Calculations on BPd (P63/mmc) with r2SCAN yield a G of 64 GPa and a Young's modulus E of 175 GPa.
With PBE, we obtain for Ti2TaB6 (P6/mmm) a G of 242.9 GPa and a Young's modulus E of 560 GPa.
With PBE, we obtain for sodium hydroxide (Pnma) a G of 10 GPa and a Young's modulus E of 25 GPa.
Calculations on F30Li4NbTi4V (I41/a) with r²SCAN+rVV10 yield a G of 18 GPa and a Young's modulus E of 45 GPa.
With r²SCAN+rVV10, we obtain for TlInO2 (Ima2) a G of 20 GPa and a Young's modulus E of 52 GPa.
Calculations on mercury(I) oxide (P-1) with r²SCAN+rVV10 yield a G of 10 GPa and a Young's modulus E of 27 GPa.
Calculations on Ta4PbAs3 (Pmm2) with r2SCAN yield a G of 61 GPa and a Young's modulus E of 162 GPa.
Calculations on Re5MnB2 (Amm2) (no spin) with r2SCAN yield a G of 159 GPa and a Young's modulus E of 418 GPa.
With r2SCAN, we obtain for InKO5Zn3 (R3m) a G of 51 GPa and a Young's modulus E of 134 GPa.
Calculations on BeCuEuSi2 (I-4m2) with r2SCAN yield a G of 71.8 GPa and a Young's modulus E of 173 GPa.
With r2SCAN, we obtain for gadolinium tantalate (P2/c) a G of 74 GPa and a Young's modulus E of 193 GPa.
With r2SCAN, we obtain for NiAs-type molybdenum mononitride (P63/mmc) a G of 236 GPa and a Young's modulus E of 585 GPa. Measurements on MoN (P63mc) find a shear modulus of 190 GPa (ultrasonic sound velocities).
With r²SCAN+rVV10, we obtain for AuLi3O3 (P42/mnm) a G of 35 GPa and a Young's modulus E of 92 GPa.
With r2SCAN, we obtain for B2GdNi3 (P6/mmm) a G of 89 GPa and a Young's modulus E of 231 GPa.
Calculations on HfLu2N4Y (P4/mmm) with r2SCAN yield a G of 156.7 GPa and a Young's modulus E of 374 GPa.
With r²SCAN+rVV10, we obtain for CsF6Pb2Tl (R3) a G of 6 GPa and a Young's modulus E of 18 GPa.
Calculations on zircon-type titanium orthosilicate (spin-restricted) with PBE yield a G of 96 GPa and a Young's modulus E of 252 GPa.
Calculations on lithium hexafluorostannate (P-31m) with r²SCAN+rVV10 yield a G of 45 GPa and a Young's modulus E of 112 GPa.
With r2SCAN, we obtain for Cu3LaNiZn (P-6m2) a G of 32.7 GPa and a Young's modulus E of 89 GPa.
With r2SCAN, we obtain for Al3Ga2GeTi2 (P4mm) a G of 88 GPa and a Young's modulus E of 210 GPa.
With r2SCAN, we obtain for La3Ir7B2 (R-3m) a G of 77 GPa and a Young's modulus E of 205 GPa.
Calculations on As2Au3Rb3 (R-3m) with r²SCAN+rVV10 yield a G of 10 GPa and a Young's modulus E of 27 GPa.
With r2SCAN, we obtain for CoH2Ni (P4/mmm) (spin-restricted) a G of 78 GPa and a Young's modulus E of 212 GPa.
With r2SCAN, we obtain for BeTcTi2 (Fm-3m) a G of 68 GPa and a Young's modulus E of 179 GPa.
Calculations on F6NaRhTl2 (Fm-3m) with r2SCAN yield a G of 23 GPa and a Young's modulus E of 60 GPa.
With PBE, we obtain for NbRh (P4/mmm) a G of 80.1 GPa and a Young's modulus E of 215 GPa.
Calculations on CuRbSb2Se4 (Cmcm) with r²SCAN+rVV10 yield a G of 18 GPa and a Young's modulus E of 47 GPa.
Calculations on α-lead(II) oxide (P4/nmm) with r²SCAN+rVV10 yield a G of 14 GPa and a Young's modulus E of 36 GPa.
With r2SCAN, we obtain for AlO4Re (C2/m) a G of 146 GPa and a Young's modulus E of 369 GPa.
With r2SCAN, we obtain for MgZr4Nb5 (P4/mmm) a G of 18 GPa and a Young's modulus E of 52 GPa.
With r2SCAN, we obtain for copper cobaltite (I41/amd) a G of 87 GPa and a Young's modulus E of 231 GPa.
With PBE, we obtain for SmAu2In (Fm-3m) a G of 20.6 GPa and a Young's modulus E of 57 GPa.